Calculated properties

HSE06 run on Mn3Co (space group P6_3/mmc) finished: calculated bandgap = 0.00 eV
HISS run on CdSnS2 (space group P6_3mc), (11-20) face, 4.0 Å thick film finished: electron affinity = 2.95 eV
r²SCAN run on NiAl6 (space group R-3), (10-11) face, 13.8 Å thick film finished: DOS within ~0.2 eV of EF = 0.362 states/eV per atom
r²SCAN run on Sc5Sb4S (space group I4/mmm), (100) surface, 8.1 Å film finished: DOS within ~0.2 eV of EF = 0.413 states/eV per atom
PET-OMat-S (machine-learned potential) run on LaZr2Sn (space group Cmcm) (remark: without LO-TO splitting) finished: ω_max(Γ) = 192 cm^-1
optPBE-vdW run on ScRuNiSi2 (space group I-4m2), (100) face, 7.7 Å thick film finished: DOS within ~0.2 eV of EF = 0.595 states/eV per atom
HSE06 run on Ba3Sr2CaPd3Ag3 (space group C2) finished: calculated bandgap = 0.00 eV
optB88-vdW run on Sc6Ru5Ge (space group Immm) finished: calculated bandgap = 0.00 eV
HSE06 run on Y3PSb2 (space group I4/mmm), (100) face, 8.4 Å thick film finished: DOS within ~0.2 eV of EF = 0.128 states/eV per atom
r2SCAN+D3(BJ)-ATM run on Rh4SiP (space group R-3m), S_{P} defect, 1 in every 4 substituted (remark: doubtful) finished: ΔE_sub = 1.15 eV
r²SCAN run on FeB (space group I41/amd) finished: net magnetization = 0.78 μB/atom [experimental value: FeB (Pnma): saturation moment per atom = 0.549 μB (powder, magnetometry)]
r²SCAN run on Sc5TeSe5 (space group P-1), neutral V_{Se} defect (site 1 of 3), 33-atom simulation cell, with respect to the elemental phases finished: E_f = 4.57 eV
r2SCAN+SOC run on Sc3AsTe (space group P2_1/m) finished: E_f = -1.19 eV per atom
r²SCAN run on MgSc2Au4Al (space group R-3m), In_{Mg} defect, 1 in every 4 substituted finished: a = 4.681 Å, c = 22.84 Å, mean dopant–neighbour distance over the 8 closest atoms = 2.966 Å, per-atom volume change ΔV/V0 = 0.526 %
r²SCAN run on PtNi5Al6 (space group Pmmm), neutral Pt_{Al} defect (next to 6 Al, 6 Ni and 2 Pt), calculated in a cell of 24 atoms (remark: doubtful: the result may have an error that comes from the set-up or the analysis) finished: mean outward displacement of first-shell atoms from the defect site = 0.042 Å
EV93 run on In5Cl3I2 (space group C2/m), (010) surface, 7.2 Å film (remark: doubtful: the cell's symmetry or starting geometry may have kept it from a lower structure) finished: calculated min. direct gap = 1.600 eV
LDA run on Y2InSn2 (space group P4/mbm) (remark: doubtful) finished: DOS within ~0.2 eV of EF = 0.581 states/eV per atom
r2SCAN+D3(BJ) run on Fr2Se3 (space group Cmc2_1), (110) face, 19.5 Å thick film finished: calculated min. direct gap = 1.201 eV
r2SCAN-L run on Pt9In2Bi (space group P4/mmm), Sb substituting for Bi, 1 in 4 finished: DOS within ~0.4 eV of EF = 0.511 states/eV per atom
SevenNet-0 (machine-learned potential) run on Bi3SbO6 (space group Pc) finished: E_f = -1.27 eV per atom
HISS run on In3AsS2 (space group Immm), neutral V_{S} defect, calculated in a cell of 30 atoms finished: DOS within ~0.4 eV of EF = 0.215 states/eV per atom
r2SCAN+rVV10 run on MnNiS4 (space group C2/m) finished: V/N = 17.1 Å³ per atom
r2SCAN+rVV10 run on Hf2MnRh (space group P4/mmm), Cu_{Mn} defect, 1 in every 8 substituted finished: DOS within ~0.4 eV of EF = 0.418 states/eV per atom
PET-OMat-S (machine-learned potential) run on Mo3Cr (space group P4/mmm) finished: E_f = 0.06 eV per atom
N12-SX run on SrLaCu2Sb2 (space group P-3m1), (11-20) face, 8.8 Å thick film finished: DOS within ~0.2 eV of EF = 0.231 states/eV per atom
revTPSS run on FrCrSe2 (space group R3m) finished: electron band mass = 0.41 m_0
rev-vdW-DF2 run on Ta2WV3C6 (space group C2/m), neutral Vac_{Ta} defect, 24-atom simulation cell, with respect to the elemental phases (remark: doubtful: it includes the strain energy of another functional's geometry) finished: E_f = 4.31 eV
r²SCAN run on ZrTa3C4 (space group I4/mmm), neutral V_{Ta} defect (site 2 of 2), 32-atom simulation cell, with respect to the elemental phases finished: E_f = 4.64 eV
r²SCAN run on KNa2P (space group Pmmn), (010) surface, 6.4 Å film finished: ionisation energy = 2.69 eV
PBEsol+D3(BJ) run on Bi3InSe6 (space group Cmc21), (110) surface, 8.9 Å film finished: calculated bandgap = 1.24 eV [experimental value: Bi1.5In0.5Se3 (alloy, R-3m): band gap = 0.6 eV (film, optical)]
rMS-RPBEl run on Sc6AgTe2 (space group P-62m) finished: DOS within ~0.2 eV of EF = 1.030 states/eV per atom
MS0 run on Ga3PAs2 (space group C2), (100) surface, 11.8 Å film (remark: doubtful: it includes the strain energy of another functional's geometry) finished: specific surface energy = 0.78 J/m^2